First-principles data

With PBE+U, we obtain for Ag₃Fe₃MnO₈ (R3̄m) a max. atomic spin moment m_s of 4.270 Bohr magnetons.

Calculations on Tl₂In₂Cr₂O₇ (P3̄m1) with r²SCAN yield a max. atomic spin moment m_s of 1.470 Bohr magnetons.

With PBE, we obtain for V₅Ni₃Ga₁₈ (Cm) a max. atomic spin moment m_s of 0.550 Bohr magnetons.

Calculations on MoReTe₄ (P6̄m2) (at 1 GPa) with rev-vdW-DF2 (remark: doubtful) yield a max. atomic spin moment m_s of 0.348 Bohr magnetons.

Calculations on Co₂ReCrO₆ (R3) with r²SCAN yield a max. atomic spin moment m_s of 2.980 Bohr magnetons.

With HSE06, we obtain for Sr₂RuSnO₆ (I4/m) a max. atomic spin moment m_s of 1.573 Bohr magnetons.

Calculations on NiAlF₅ (C2/m) with r²SCAN yield a max. atomic spin moment m_s of 1.800 Bohr magnetons.

Calculations on NaMnF₃ (sodium manganese trifluoride) (Pm3̄m) with PBEsol (remark: not the ground state) yield a max. atomic spin moment m_s of 4.455 Bohr magnetons.

Calculations on LiLa₂FeO₆ (R3̄) ((0001) biaxial strain, ε = -1.2%) with HSE06 yield a max. atomic spin moment m_s of 2.575 Bohr magnetons.

Calculations on Li₂Cr₃O₇ (P2₁/m) with r²SCAN yield a max. atomic spin moment m_s of 2.190 Bohr magnetons.

Calculations on MgVCrO4 (C2/c) with r²SCAN yield a max. atomic spin moment m_s of 2.840 Bohr magnetons.

Calculations on Rb₄K₂Fe₂O₅ (C2/m) with r²SCAN yield a max. atomic spin moment m_s of 3.480 Bohr magnetons.

Calculations on Mn₅Au₄Cu (Imma) with PBE yield a max. atomic spin moment m_s of 3.860 Bohr magnetons.

Calculations on Li3CrP2O8 (C2/m) with r²SCAN yield a max. atomic spin moment m_s of 2.890 Bohr magnetons.

Calculations on NaCa₂Co₃O₆ (Fmmm) with r²SCAN yield a max. atomic spin moment m_s of 1.300 Bohr magnetons.

With r²SCAN, we obtain for Cr3As2O8 (P21/c) a max. atomic spin moment m_s of 3.720 Bohr magnetons.

Calculations on LuPt₂Ni₂In₄ (P6₃/mmc) with PBE yield a max. atomic spin moment m_s of 0.000 Bohr magnetons.

Calculations on RbFeMo₂O₈ (rubidium iron molybdate) (P3̄m1) ([11̄00] axis strained uniaxially by +3%) with LDA yield a max. atomic spin moment m_s of 0.887 Bohr magnetons, a ΔE vs. the undeformed cell of 4.134 meV atom⁻¹ and a uniaxial stress (tension positive) of 3.054 GPa. Experimentally, unstrained RbFeMo2O8 (P-3) has an ordered moment of 3.9 μB (for Fe, 2 K, neutron diffraction).

With rev-vdW-DF2, we obtain for CoPbH₃ (Cmcm) (remark: doubtful) a max. atomic spin moment m_s of 0.267 Bohr magnetons.

Calculations on cubic double perovskite Sr₂MnMoO₆ with PBEsol (remark: doubtful: differences from other cells or methods may come from unequal k-meshes, smearings or other settings) yield a max. atomic spin moment m_s of 1.692 Bohr magnetons. In the lab, Sr2MnMoO6 (P21/c) shows an ordered moment of 4.17 μB (for Mn, 1.8 K, neutron powder diffraction).

Calculations on M'-type dysprosium tantalate ((010) biaxial strain, ε = +1%) with PBEsol yield a max. atomic spin moment m_s of 4.843 Bohr magnetons, a ΔE vs. the undeformed cell of 2.346 meV atom⁻¹ and a mean in-plane stress σ_∥ (positive = tensile) of 3.267 GPa.

Calculations on SrFe₂Ta₂O₉ (Cmc2₁) with r²SCAN yield a max. atomic spin moment m_s of 3.960 Bohr magnetons.

With rSCAN, we obtain for SrFe2P4O14 (P-1) (+3% biaxial strain in the (001) plane, other dimensions held) (remark: not the ground state) a max. atomic spin moment m_s of 4.209 Bohr magnetons.

Calculations on In2MnF4 (I4/mmm) with HSE06 yield a max. atomic spin moment m_s of 4.255 Bohr magnetons.

Calculations on Fe₂PdNi (P4/mmm) with PBEsol yield a max. atomic spin moment m_s of 3.017 Bohr magnetons.

Calculations on Cu₂FeSnS₄ (CFTS) (Fmm2) ([100] axis strained uniaxially by +1%) with PBE0 yield a max. atomic spin moment m_s of 3.416 Bohr magnetons.

Calculations on Na2H4NiSe2O10 (P-1) (+1% biaxial strain in the (100) plane) with mBJ yield a max. atomic spin moment m_s of 1.843 Bohr magnetons.

Calculations on LuGdO₃ (P3m1) with HSE03 yield a max. atomic spin moment m_s of 6.841 Bohr magnetons.

With PBEsol, we obtain for VSe (vanadium monoselenide) (Cmcm) a max. atomic spin moment m_s of 2.079 Bohr magnetons.

With PBE, we obtain for FePb₂TaO₆ (Fm3̄m) (remark: doubtful) a max. atomic spin moment m_s of 3.994 Bohr magnetons. Measurements on FePb2TaO6 (alloy, R3m) find an ordered moment of 3.08 μB (for Fe, 10 K, neutron powder diffraction).

Calculations on CrTaO₄ (chromium tantalate) (Pmn2₁) (ferromagnetic (001) sheets with alternating magnetization) with vdW-DF-C09 yield a max. atomic spin moment m_s of 2.475 Bohr magnetons.

With PBEsol, we obtain for Hf₂RuTiO₈ (C222) (remark: doubtful) a max. atomic spin moment m_s of 1.081 Bohr magnetons.